Experimentally, InAs (F-43m) has a volume of 27.79 Å³/atom (diffraction). indium(III) arsenide was studied in PET-OMATPES (a learned potential that was trained on r²SCAN), at its own relaxed structure and not DFT's, where its V/N equals 28.5 Å³/atom. Experiment gives WO3 (P21/c) a smallest direct gap of 3.5 eV (direct optical gap, photoelectrochemical). Within HSEsol, monoclinic tungstic oxide (P21/c) is found to have a calculated direct gap Eg^dir of 2.72 eV.